Simulation summary

Task: estimate the hybrid DFT (HSE06) result for the θ-aluminium oxide(100) surface (C2/m, No. 12) (t_film = 17.4 Å).
Answer: EA 2.08 eV
Experiment gives Al2O3 (amorphous) an electron affinity of 3 eV.

Task: estimate the DFT (PBEsol) result for the (0001) surface plane of iron sesquioxide (Fe₂O₃) (R3̄c, No. 167) (t_film = 4.4 Å) (remark: doubtful).
Answer: WF 4.04 eV
Experimentally, Fe2O3 (α, R-3c) has a work function of 5.4 eV (single crystal, (0001) face, polished and annealed).

Task: estimate the PBE+D3(BJ) result for an isolated sheet of 1T-niobium(IV) sulfide (thickness of 3 layers).
Answer: cleaving energy 0.64 J m⁻²

Task: estimate the DFT (r2SCAN) result for Hf_{Nb} in sulvanite-type copper niobium selenide (substitution level 1/4).
Answer: lattice parameter along the a axis 5.678 Å, ⟨dNN⟩ (dopant site, 4-fold coordination) 2.513 Å and lattice volume change on a per-atom basis 0.682 %

Q: What does HSEsol give for Bi substituting for Ti in Hf3TiS5Se3 (P3m1) (1 in 4)?
A: The computed max. energy gap near EF is 0.677 eV, the computed highest occupied to lowest unoccupied eigenvalue gap is 0.000 eV, the total magnetic moment per cell is 1 μ_B and the largest atomic spin magnetic moment is 0.102 μ_B.

Q: What does r²SCAN+D3(BJ) give for an isolated sheet of Bi₂Sb₂SeTe₅ (Pm, No. 6) (thickness of 2 layers)?
A: The direction-averaged hole mass mh (harmonic mean) is 0.605 mₑ.

Task: estimate the r²SCAN+D3(BJ)-ATM result for the (110) surface plane of niobium(III) nitride (NbN) (I4₁md, No. 109) (t_film = 17.5 Å).
Answer: computed energy band gap 0.39 eV
Measurements on bulk NbN (δ, cubic, Fm-3m) find a band gap of 0 eV (a metal, no gap).

Q: What does LDA+SOC give for Si_{Ge}× (next to 4 Si) in Ge₃Si₂Sn (P3m1, No. 156) (relative to the pure elements, supercell of 24 atoms) (remark: doubtful: it includes the strain energy of another functional's geometry)?
A: The formation energy is 0.06 eV.

Task: estimate the r²SCAN+SOC result for Ag₆InSn intermetallic (P4/mmm, No. 123).
Answer: density of states within about 0.4 eV of the Fermi energy 0.293 states/eV per atom

Q: What does MS2 give for Zn_{Al} in RhCuAl₄ intermetallic (I422, No. 97) (substitution level 1/16) (remark: doubtful: it includes the strain energy of another functional's geometry)?
A: The energy of substitution is 0.55 eV.

Q: What does DFT (PBE) give for the (100) surface of TiVO4 (Cmmm) (6.4 Å film)?
A: The net magnetization is 0.17 μ_B/atom.

Q: What does DFT (PBEsol) give for the (11-20) surface of In3Ga2P3As2 (R3m) (6.1 Å film)?
A: The EA is 4.74 eV.

Q: What does hybrid DFT (HSE06) give for a (001) thin film of calcium dibromide (CaBr₂) (thickness ≈ 11 Å)?
A: The EA is 1.91 eV.

Q: What does DFT (PBE) give for V_{Ge}× (site 3 of 3) in Ge₃N₈Si₃ (Pm, No. 6) (28 atoms/cell)?
A: The total magnetic moment per cell is 4 μ_B.

Q: What does PBEsol+D3 give for a sheet of β-InSe (P63/mmc) (1 layer)?
A: The ionization potential is 5.99 eV.

Q: What does DFT (PBE) give for the α-cristobalite-like carbon dioxide(100) surface (P4₁2₁2, No. 92) (t_film = 8.0 Å) (remark: doubtful: it includes the strain energy of another functional's geometry)?
A: The surface energy is 0.24 J m⁻².

Task: estimate the HSE06@PBE result for 2H-carborundum (P6₃mc, No. 186).
Answer: computed direct gap Eg,dir 5.060 eV
In experiments on SiC (3C, F-43m), the smallest direct gap is 6.0 eV (298 K).

Task: estimate the vdW-DF result for RuCoNi intermetallic (P2₁/m, No. 11).
Answer: net magnetization 0.46 μ_B/atom

Task: estimate the MACE-MPA-0 (machine-learned potential) result for Ge_{In} (next to 3 P and 1 Sb) in AsIn₄P₂Sb (R3m, No. 160) (substitution level 1/16).
Answer: energy of substitution 1.05 eV

Task: estimate the PBE+D3(BJ) result for TiSnS₄ (titanium tin sulfide) (P3̄m1, No. 164).
Answer: lattice parameter along the a axis 3.530 Å and cell length c 11.36 Å

Q: What does r²SCAN+rVV10 give for an isolated sheet of SSe₅Sn₃ (Cm, No. 8) (1 ML) (remark: doubtful: it includes the strain energy of another functional's geometry)?
A: The formation energy is -0.39 eV per atom.

Q: What does DFT (PBEsol) give for LaAuAl₃ intermetallic (I4mm, No. 107)?
A: The lattice parameter along the a axis is 4.344 Å, the cell length c is 10.88 Å, the density ρ is 6.744 g/cm^3, the mean NN distance is 2.662 Å and the smallest interatomic separation is 2.490 Å.
In experiments on it, a = 4.366 Å (295 K).

Task: estimate the PBE+D4 result for the Al₄AsP₂Sb(010) surface (Cm, No. 8) (t_film = 10.1 Å).
Answer: EA 4.61 eV

Task: estimate the PBE+D3(BJ) result for the O₄SiSn(010) surface (Cmmm, No. 65) (t_film = 12.9 Å).
Answer: computed direct gap Eg,dir 1.619 eV